Computed values

We ran OFR2 on NaLuS$_2$ [R-3m] (+3% biaxial strain in the (0001) plane) and found that its average volume per atom is 22 Å³/atom. In experiments on unstrained NaLuS2 (R-3m), the volume is 21.49 Å³/atom (293 K, diffraction).